Computed values

crystal; symmetry; system; method; remark; result; experiment
SOBr2; P2_1/m; -; r²SCAN+D4; -; electron effective mass 2.05 m_e; -
CBrN; P4/nmm; under an applied pressure of 0.5 GPa; HSE06+D3; -; calculated band gap 6.47 eV; -
CsCuF4; P4/mmm; -; PBEsol; -; "refractive index at 589 nm 1.017; refractive index at 193 nm 1.433; extinction coefficient at 193 nm 0.019"; -
La2SiO5; C2/c; -3% biaxial strain in the (001) plane; PBEsol; -; "energy relative to the unstrained cell 11.25 meV/atom; mean in-plane stress, positive in tension -3.431 GPa"; -
Mo3S3Se2Te; Cm; -; rev-vdW-DF2; -; hole mass (harmonic mean over directions) 0.994 m_e; -
C5H10F6N2O4S2; P21/c; -; rVV10; -; calculated smallest direct gap 5.751 eV; -
Ti2CaBaO6; Pmm2; (100)-plane biaxial strain: +1.2%; MACE-MPA-0 (machine-learned potential); -; volume 12.9 Å³/atom; -
Al4PtCo3; Pmmm; -; r²SCAN-L; doubtful: it includes the strain energy of another functional's geometry; formation energy -0.64 eV/atom; -
GeSi3C3Sn; P3m1; -1% uniaxial strain along [0001]; GFN1-xTB (tight binding); -; volume 14.0 Å³/atom; -
C16H6Cl2N4; P2_1/c; under an applied pressure of 1 GPa; mBEEF; doubtful: the cell may not be fully relaxed; electron effective mass 2.24 m_e; -
Zn5Be2S7; R3m; -; HSE06; -; calculated band gap 3.69 eV; -
MoO3; P6/mmm; -; r2SCAN; -; formation energy -1.72 eV/atom; MoO3 (orthorhombic, Pnma): formation enthalpy -745 kJ/mol (298 K)
rock salt SrO; -; -; MACE-MPA-0 (machine-learned potential); -; "shear modulus (Hill average) 56.56 GPa; Young's modulus (Hill average) 139.2 GPa; elastic constant C11 167.4 GPa; elastic constant C12 45.57 GPa; elastic constant C44 53.82 GPa; Poisson's ratio (Hill average) 0.231"; shear modulus 58.72 GPa (rock salt, single crystal, 300 K, Hill average from single-crystal constants, ultrasonic pulse), Young's modulus 146.9 GPa (240 K, Hill average of single-crystal elastic constants), C11 160.1 GPa (rock salt, single crystal), C12 46 GPa (298 K), C44 56 GPa (NaCl type, single crystal, 298 K), Poisson's ratio 0.235 (isotropic average of measured elastic constants)
BiNiV; P6_3/mmc; -; SevenNet-0 (machine-learned potential); not the ground state; bulk modulus 108 GPa; -
Ta2CaSb2O11; Cm; -; r2SCAN; -; volume 15.0 Å³/atom; -
GaCo2Sc; Cmcm; -; PBEsol; -; volume 13.5 Å³/atom; -